Computed values

According to r²SCAN, Ge4SSe2Te (space group C2/m, no. 12) has a computed VBM–CBM gap of 0.2 eV.
At the MS2 level, KSrCO3F (space group P-6m2) shows a computed VBM–CBM gap of 4.6 eV. As measured, it has an optical gap of 6.36 eV (single crystal, UV transmission cut-off wavelength).
At the DD-r2SCANH level, MgB2SeS3 (space group Cm, no. 8) (+1.5% biaxial strain in the (100) plane) shows a computed VBM–CBM gap of 3.4 eV.
At the HISS level, In4BAs4Sb (space group R3m, no. 160) shows a computed VBM–CBM gap of 0.0 eV.
According to HSE06, YScIn2N4 (space group P4mm, no. 99) (+1% biaxial strain in the (001) plane) has a computed VBM–CBM gap of 1.6 eV.
According to HSE06, K (space group Im-3m) (+1% biaxial strain in the (001) plane) has a computed VBM–CBM gap of 0.0 eV. As measured, unstrained K (bcc, Im-3m) has a band gap of 0 eV (a metal, no gap).
At the LDA level, Sc2Ag4Cu2B (space group I4/mmm, no. 139) (on the lattice of Sc2Rh4Cu2B) shows a computed VBM–CBM gap of 0.0 eV.
At the HSE06 level, orthorhombic ZnCu2SiS4 shows a computed VBM–CBM gap of 2.7 eV. When it is measured, the band gap is 3.04 eV (orthorhombic, wurtzite-derived).
At the HSE06 level, Hg4MgSe4Te (space group Imm2, no. 44) shows a computed VBM–CBM gap of 0.3 eV.
At the PBEsol level, V3S2Se3Te (space group Cm, no. 8) shows a computed VBM–CBM gap of 0.0 eV.
At the HSE06 level, SrRhSi3 (space group I4mm) shows a computed VBM–CBM gap of 0.0 eV.
According to TASK, Na2LiInBr2Cl4 (space group P1, no. 1) has a computed VBM–CBM gap of 4.9 eV.